Task: estimate the PBEsol result for Li2ZnIn2Se4S (space group Cm).
Answer: average volume per atom 24.3 A^3/atom

Q: What does HSEsol+SOC give for CsTlCu2Cl4 (space group I222, orthorhombic)?
A: The calculated band gap is 3.57 eV.

Q: What does PBEsol give for Y4BiAsO4 (space group Cmmm, orthorhombic) (remark: doubtful: the cell and its end members may not have kept one structure)?
A: The E_mix (ref. Y2BiO2 and Y2AsO2, both I4/mmm) is 10.73 meV per atom.

Q: What does HSE06 give for MoSiSb (space group I4mm)?
A: The N(E) within ~0.2 eV of EF is 0.396 states/eV per atom and the average vF is 7.459 10⁵ m/s.

Q: What does PET-OMat-S (machine-learned potential) give for ScHf3Zr2 (space group P-62m) (remark: without LO-TO splitting)?
A: The highest Γ-point phonon frequency is 210 cm^-1.

Q: What does PET-OMat-S (machine-learned potential) give for SbGeSi6 (space group R3, rhombohedral)?
A: The lowest ω_opt(Γ) (< 0 if imaginary) is 79.20 cm^-1.

Q: What does AM05 give for MoNi5 (space group Cmmm, orthorhombic)?
A: The N(E) within ~0.2 eV of EF is 0.911 states/eV per atom.

Task: estimate the PBEsol result for Na3AuSe2 (space group R-3c, rhombohedral) (lattice fixed to that of Na3AuS2) (remark: without LO-TO splitting).
Answer: highest Γ-point phonon frequency 265 cm^-1

Task: estimate the WC result for CoNi2Al3 (space group P-3m1, trigonal) (remark: doubtful: it includes the strain energy of another functional's geometry).
Answer: formation energy per atom -0.64 eV/atom

Task: estimate the HSE06 result for ScGa2Al2N5 (space group R3m, rhombohedral) ((0001)-plane biaxial strain: +1%).
Answer: calculated band gap 3.70 eV

Q: What does LDA give for SnTe2 (space group R-3m, rhombohedral) (lattice fixed to that of TiTe2) (remark: without LO-TO splitting)?
A: The highest Γ-point phonon frequency is 152 cm^-1.

Q: What does TM give for PdTe2 (space group P-3m1, trigonal) (uniaxially strained by -2.25% along [0001], zero transverse strain)?
A: The N(E) within ~0.2 eV of EF is 0.485 states/eV per atom, the average vF is 6.669 10⁵ m/s, the total energy per atom referenced to zero strain is 2.870 meV per atom and the σ (uniaxial, tension positive) is -1.616 GPa.

Q: What does PET-OMat-S (machine-learned potential) give for MgTlBiCl6 (space group P312, trigonal) ((11-20)-plane biaxial strain: -2.4%)?
A: The total energy per atom referenced to zero strain is 2.460 meV per atom and the mean in-plane stress σ∥ (positive = tensile) is -0.510 GPa.

Q: What does HSE06 give for Ca3NAs (space group P63/mmc, hexagonal)?
A: The lowest ω_opt(Γ) (< 0 if imaginary) is 21.00 cm^-1.

Task: estimate the r2SCAN result for L21 YAu2In (remark: without LO-TO splitting).
Answer: highest Γ-point phonon frequency 147 cm^-1

Task: estimate the r²SCAN+D3(BJ) result for TaMoS3Te (space group P3m1, trigonal) (remark: without LO-TO splitting).
Answer: highest Γ-point phonon frequency 405 cm^-1

Q: What does PBEsol give for ZrRuTe (space group F-43m)?
A: The average volume per atom is 20.4 A^3/atom.

Q: What does PBEsol give for NbRuNiAl (space group I-4m2) (remark: without LO-TO splitting)?
A: The highest Γ-point phonon frequency is 340 cm^-1.

Measurements on unstrained HfO2 (phase not stated) find an electronic permittivity of 4 (refractive index squared) and a refractive index of 1.95 (infrared).
Q: What does PBEsol give for cotunnite HfO2 (space group Pnma) (-3% uniaxial strain along [010])?
A: The lowest ω_opt(Γ) (< 0 if imaginary) is 91.17 cm^-1, the mean clamped-ion dielectric constant is 5.800 and the direction-averaged n(0) is 2.408.

Task: estimate the HSE06 result for Ga2AlSb3 (space group P63mc, hexagonal).
Answer: calculated minimum direct band gap 0.944 eV

Task: estimate the r2SCAN result for VP2 (space group C2/m, monoclinic) (remark: without LO-TO splitting).
Answer: highest Γ-point phonon frequency 447 cm^-1

Q: What does LDA give for Pb3Si2 (space group R-3m, rhombohedral)?
A: The elastic stiffness c33 is 93.20 GPa, the elastic stiffness c44 is 22.97 GPa, the Poisson's ratio νH in the Hill approximation is 0.272, the longitudinal wave speed cL in a polycrystal is 3.297 km s⁻¹, the polycrystalline transverse sound velocity is 1.846 km s⁻¹ and the Debye temperature ΘD from the average sound velocity is 198.1 K.

When unstrained TiAu (orthorhombic Pmma) is measured, the ordered moment is 0.15 μB (for Ti, neutron diffraction).
Q: What does TPSS give for B19 TiAu (space group Pmma, orthorhombic) (biaxially strained by -3% in the (100) plane, cell otherwise fixed)?
A: The N(E) within ~0.2 eV of EF is 0.875 states/eV per atom, the average vF is 3.205 10⁵ m/s, the spin polarization near EF is 13.45 % and the highest spin moment of any atom is 0.667 Bohr magnetons.

Q: What does mTASK give for Si2S3O (space group C2, monoclinic)?
A: The calculated band gap is 5.03 eV.